{"formula": "ordered Sn0.5Ge0.5Se0.5Te0.5", "sg": "Pmc2_1", "xc": "PBEsol", "calculated electronic band gap [eV]": 0.4}
{"formula": "RbCl", "sg": "Pm-3m", "xc": "RPBE", "vL (polycrystal) [km s⁻¹]": 2.876, "transverse acoustic velocity vT in polycrystalline form [km s⁻¹]": 1.528, "θD from elastic constants [K]": 155.4, "experiment": "RbCl (Fm-3m): transverse speed of sound 1.658 km/s (isotropic speed), Debye temperature 165 K (calorimetric, low-temperature limit); RbCl (rock salt, Fm-3m): longitudinal speed of sound 3.056 km/s (295 K, Hill average from single-crystal stiffnesses, ultrasonic pulse)"}
{"formula": "GeGaSbTe4", "case": "nanosheet, two layers, turned 180°, Te over Sb", "xc": "LDA", "remark": "doubtful", "work function φ [eV]": 5.0}
{"formula": "Li2NaSi", "sg": "I4/mmm", "xc": "PET-MAD-S 1.6 (machine-learned potential)", "formation energy per atom [eV per atom]": -0.1}
{"formula": "TiSSe", "case": "nanosheet, two layers, turned 180°, S over Ti", "xc": "PBE+D3(BJ)", "a [Å]": 3.421, "avg. NN distance rNN [Å]": 2.453, "out-of-plane distance between the outermost atoms [Å]": 8.888, "center-to-center interlayer distance [Å]": 5.890}
{"formula": "Ga2AlBN2As2", "sg": "Pm", "case": "1 + 1 superlattice", "xc": "SevenNet-l3i5 (machine-learned potential)", "incompressibility [GPa]": 74}
{"formula": "Mg2CdZnSe2S2", "sg": "C2/m", "case": "2 + 2 superlattice", "xc": "r²SCAN", "volume per atom [Å^3/atom]": 19}
{"formula": "HCdOCl", "sg": "P63mc", "xc": "PBE", "remark": "doubtful", "mh* (harmonic average over directions) [m_e]": 1.753}
{"formula": "FeW", "sg": "P4/mmm", "case": "3 + 3 superlattice", "xc": "PBEsol", "density ρ [g/cc]": 14.85, "avg. NN distance rNN [Å]": 2.567, "a [Å]": 3.049, "lattice parameter c [Å]": 8.650, "avg. distance from W to its 8 NNs [Å]": 2.652, "avg. distance from Fe to its 8 NNs [Å]": 2.539}
{"formula": "C15 HfNi2", "sg": "Fd-3m", "xc": "LDA (VWN)", "DOS within ~0.4 eV of EF [states/eV per atom]": 0.789}
{"formula": "HfVO4", "sg": "I-4m2", "xc": "PBEsol", "formation energy per atom [eV per atom]": -3.0}
{"formula": "KLaHfTiO6", "sg": "Pm", "case": "1 + 1 superlattice", "xc": "PBEsol", "avg. distance from Ti to its 6 NNs [Å]": 1.981, "avg. distance from Hf to its 6 NNs [Å]": 2.048}
{"formula": "PbGeSe2Te", "case": "nanosheet, two layers, parallel, Se over Pb", "xc": "r²SCAN+SOC", "DOS within ~0.2 eV of EF [states/eV per atom]": 0.594}
{"formula": "ordered Ti3Al0.5In0.5C", "sg": "P4/mmm", "case": "1 + 1 superlattice", "xc": "LDA", "remark": "doubtful: it includes the strain energy of another functional's geometry", "formation energy per atom [eV per atom]": -0.7}
{"formula": "TiMoGe2", "sg": "P-6m2", "xc": "WC", "volume per atom [Å^3/atom]": 16}
{"formula": "ordered Hf0.5Zr1.5CN", "sg": "Pmm2", "case": "2 + 2 superlattice", "xc": "BLYP", "remark": "doubtful: it includes the strain energy of another functional's geometry", "formation energy per atom [eV per atom]": -1.5}